First-principles data

As measured, InAs (F-43m) has a volume of 27.79 Å³/atom (diffraction). With PET-OMat-S (machine-learned potential), we obtain for zinc blende indium arsenide a volume of 29.7 Å3/atom.

Calculations on the (11-20) surface of Pb2SSe (space group R-3m) (10.8 Å film) with SCAN yield an E$_{vac}$ − E$_{VBM}$ of 4.64 eV.

Calculations on neutral Vac$_{\mathrm{O}}$ (site 4 of 4) in Mg$_5$O$_6$Zn (space group Cmmm) (24-atom supercell, referenced to the pure elements) with DFT (r2SCAN) yield an E$_{form}$ of 6.20 eV.

Calculations on AlIn3AsSb3 (space group R3m) with PET-OMat-S (machine-learned potential) yield a longitudinal sound speed in the polycrystalline material of 3.737 km s⁻¹, a transverse sound velocity v$_t$ of the polycrystalline aggregate of 2.068 km s⁻¹ and an elastic-constant Debye temperature T$_D$ of 213.8 K.

Calculations on potassium lutetium tetrafluoride (KLuF4) (space group R-3m) with DFT (PBE) (remark: doubtful) yield a minimum optical phonon frequency ω$_{min}$ at the Γ point (imaginary modes negative) of 86.22 cm⁻¹.

Calculations on Zn$_{\mathrm{Al}}$ in AgAlLi$_2$ (space group F-43m) (1 out of 8) with PW91 yield an average DOS within approximately ±0.4 eV of the Fermi level of 0.337 states/eV per atom.

With DFT (PBEsol), we obtain for the (100) surface of TiMo2RuN2 (space group Imm2) (6.3 Å film) an average nearest-neighbor distance ⟨d$_{NN}$⟩ of 2.047 Å, a z$_{max}$ − z$_{min}$ of the slab's atomic positions of 4.562 Å and a shortest nearest-neighbor distance of 1.998 Å.

Calculations on an atomically thin sheet of SSeTi (space group P6$_3$mc) (1 ML) with PBE+D3(BJ) yield an E$_{vac}$ − E$_{VBM}$ of 6.15 eV.